With r2SCAN meta-GGA, we obtain for LaLi₃P₂ in No. 164 an average volume per atom of 17.9 Å^3/atom.

Calculations on BaCrF₅Rb in No. 139 with r2SCAN+U+rVV10 yield an average volume per atom of 16.6 Å^3/atom.

With r2SCAN meta-GGA, we obtain for LuTl in No. 221 an average volume per atom of 25.5 Å^3/atom.

With r2SCAN meta-GGA, we obtain for Ge₄Rh₄U₃ in No. 217 an average volume per atom of 19.7 Å^3/atom.

With DFT (PBE), we obtain for GeKMgSe₃ in No. 8 an average volume per atom of 28.1 Å^3/atom.

Calculations on F₆MnTi in No. 148 with r2SCAN+U yield an average volume per atom of 14.0 Å^3/atom.

Calculations on S₄Se₂TiZr₂ in No. 164 with r2SCAN+rVV10 yield an average volume per atom of 22.6 Å^3/atom.

With r2SCAN+rVV10, we obtain for CsGaSe3 in P21/c (no spin) an average volume per atom of 31.7 Å^3/atom. In experiments on CsGaSe3 (P21/c), the volume is 32.34 Å³/atom (diffraction).

With DFT (PBE), we obtain for KMgNaTe₂ in No. 46 an average volume per atom of 35.5 Å^3/atom.

With r2SCAN meta-GGA, we obtain for C₂NV₄ in No. 194 an average volume per atom of 9.6 Å^3/atom.

Calculations on AgNa₄O₆W in No. 12 with r2SCAN meta-GGA yield an average volume per atom of 12.1 Å^3/atom.

Calculations on BaPtSi in No. 198 with r2SCAN+rVV10 yield an average volume per atom of 24.5 Å^3/atom.

Calculations on Br₆Cl₂Li₆Pd in No. 225 with r2SCAN meta-GGA yield an average volume per atom of 20.9 Å^3/atom.

Calculations on CsNaSe in No. 129 with r2SCAN+rVV10 yield an average volume per atom of 32.8 Å^3/atom. In experiments on CsNaSe (P4/nmm), the volume is 33.56 Å³/atom (diffraction).

With r2SCAN+U+rVV10, we obtain for FI₃Mn₂ in No. 5 an average volume per atom of 31.0 Å^3/atom.

Calculations on CrF₄Rb in No. 123 with r2SCAN+rVV10 yield an average volume per atom of 15.3 Å^3/atom.